DFT results

| Formula | Space group | Case | Method | Remark | Result | measured |
|---|---|---|---|---|---|---|
| AgScSSe | Cc | - | PBEsol | - | heat of formation -1.01 eV atom⁻¹ | - |
| wurtzite carborundum | - | ε_biax = +1.5% in the (0001) plane | EDIP (force field) | without LO-TO splitting | highest Γ-point phonon frequency 1090 cm-1 | unstrained SiC (3C (zinc blende), F-43m): highest zone-centre phonon = 797.5 cm⁻¹ (292 K, FTIR reflectance) |
| alpha-germanium monotelluride | #160 | under uniaxial strain of +1.2% in the [0001] direction | PBE | - | calculated direct band gap 0.570 eV | - |
| Al5Ga3Te4Se4 | - | freestanding sheet, biaxially strained in plane by -1.6% | PBE | doubtful | ionization potential (IP) 4.77 eV | - |
| MgAl2SiO6 | #164 | ε_biax = +1.5% in the (0001) plane | r2SCAN0 | - | calculated direct band gap 3.866 eV | - |
| iron monotelluride (FeTe) | #67 | ε_biax = +1.2% in the (001) plane | rev-vdW-DF2 | - | unit-cell edge length a 5.247 Å; b lattice parameter 5.428 Å; c lattice constant 6.223 Å; density 6.875 g/cm^3; mean NN distance 2.535 Å; minimum distance from Te to its nearest neighbors 2.535 Å | unstrained FeTe (tetragonal, P4/nmm): density = 6.8 g/cm³ (298 K) |
| ST12 carbon | - | - | Tersoff (force field) | - | shear modulus (VRH average) 233.7 GPa; E_VRH 538.8 GPa; energy per atom referenced to the P63/mmc structure 1413 meV atom⁻¹; Poisson's ratio (Hill) 0.153; Vickers hardness (empirical model) 35.29 GPa; polycrystalline P-wave velocity 12.89 km/s | C (Fd-3m): shear modulus = 535.7 GPa (295 K, Voigt-Reuss-Hill average of measured elastic constants); C (diamond, Fd-3m): Young's modulus = 1141 GPa (natural diamond), Poisson's ratio = 0.067, Vickers hardness = 7000 kgf/mm², longitudinal speed of sound = 18.3 km/s (average longitudinal velocity) |
| spinel cobalt ferrite | - | - | PBE | - | density 5.392 g/cm^3; mean NN distance 1.925 Å; unit-cell edge length a 8.330 Å; average distance from the Co site to its 4 nearest neighbors 1.879 Å | density = 5.29 g/cm³ (spinel, X-ray density), a = 8.385 Å (polycrystal, 295 K, X-ray diffraction) |
| AuAg3 | #59 | under uniaxial strain of -1.2% in the [010] direction | revPBE+D3(BJ) | - | DOS within ~0.2 eV of EF 0.242 states/eV per atom | - |
| TeBr2 | P42/mnm | at 4 GPa | r2SCAN+D3(BJ) | - | direction-averaged hole mass mh (harmonic mean) 0.324 m₀ | - |
| niobium mononitride (NbN) | #109 | - | SCAN | - | calculated direct band gap 0.859 eV | - |
| LiSc2Ga2 | P4/mbm | +2.4% biaxial strain in the (100) plane | r²SCAN | - | strain energy per atom 7.836 meV atom⁻¹; mean in-plane stress (negative in compression) 2.617 GPa | - |
| Zn2HfSnO6 | #146 | shear strain of +3% between the [0001] and [11-20] directions | PBE | - | direction-averaged hole mass mh (harmonic mean) 2.163 m₀; strain energy per atom 2.372 meV atom⁻¹; shearing stress 2.134 GPa | - |
| Sn2CGe | #160 | +2.25% equibiaxial strain in (0001), other strain components zero | LDA | - | DOS within ~0.2 eV of EF 0.178 states/eV per atom; strain energy per atom 10.59 meV atom⁻¹; mean in-plane stress (negative in compression) 3.539 GPa | - |
| α-cristobalite silicon dioxide | - | - | PBEsol | - | calculated direct band gap 5.551 eV | SiO2 (P42/mnm): optical gap = 8.75 eV (single crystal, 290 K, optical absorption threshold) |
| Li4TaBiV2O12 | #146 | ε_biax = +2.4% in the (0001) plane | mBJ | - | calculated electronic band gap 2.22 eV | - |